Calculated properties

With DFT-PBE, we obtain for a two-dimensional crystal of WSSe (P3m1) (4-layer-thick film) (remark: doubtful) an EA of 3.30 eV.
With SevenNet-l3i5 (machine-learned potential), we obtain for O substituting for C in rock-salt TaC (Fm-3m) (1 in 16) a substitution energy E_sub of -1.09 eV.
With RPBE, we obtain for Ti2Ta2NbVSi12 (C2) (remark: doubtful: it includes the strain energy of another functional's geometry) a ΔHf of -0.47 eV/atom.
Calculations on Ta6SnGe (Pm-3) with DFT-PBEsol (remark: doubtful) yield an average DOS within approximately ±0.4 eV of the Fermi level of 0.888 states/eV per atom.
Calculations on ZrWC2 (P-6m2) with MACE-MPA-0 (machine-learned potential) yield a B0 of 301 GPa.
With EAM (force field), we obtain for Cu4AgAl (Pm) a volume of 13.8 Å³/atom.
With DFT-PBEsol, we obtain for SbSeI (Pnma) a volume of 33.3 Å³/atom. Measurements on it find a volume of 31.15 Å³/atom (diffraction).
With DFT-PBEsol, we obtain for a two-dimensional crystal of ordered Sn0.5Ge0.5Se (P2_1/m) (1L) an EA of 4.05 eV.
Calculations on a two-dimensional crystal of Si3H (H → Br in the outermost H layer) with DFT-PBEsol yield a computed smallest direct gap of 1.336 eV.
Calculations on ordered Sn0.25Si0.25Ge0.5 (R3m) with DFT-PBE yield an average DOS within approximately ±0.2 eV of the Fermi level of 0.040 states/eV per atom.
With PBE+D3(BJ), we obtain for a two-dimensional crystal of ordered Zr0.5Ti0.5Se2 (P2/m) (2-layer-thick film) an energy of cleavage of 0.53 J/m^2.
With DFT-r2SCAN, we obtain for In2AlPAs2 (Cm) a computed widest band gap in the vicinity of the Fermi level of 1.044 eV and a computed E_gap (HOMO-LUMO) of 1.044 eV.
Calculations on a Zn atom occupying an In lattice site in a sheet of ordered In0.5Ga0.5Se (site fraction 1/8) with DFT-PBEsol yield a substitution energy E_sub of 0.71 eV.
With PET-MAD-S 1.6 (machine-learned potential), we obtain for the (11-20) surface of InAl2N2P (P3m1) (6.9 Å film) a surface energy of 0.90 J/m^2.
Calculations on a N atom occupying a C lattice site (site 5 of 5) in Hf2Si3C5 (P3m1) (site fraction 1/15) with DFT-PBEsol (remark: doubtful: the moment doesn't fit the electron count, so bands are partly filled on this k-mesh) yield a cell spin magnetic moment of 0.779 Bohr magnetons and a maximum local spin moment of 0.075 Bohr magnetons.
Calculations on Y3ScO6 (P3m1) with DFT-PBE yield a computed widest band gap in the vicinity of the Fermi level of 3.716 eV and a computed E_gap (HOMO-LUMO) of 3.716 eV.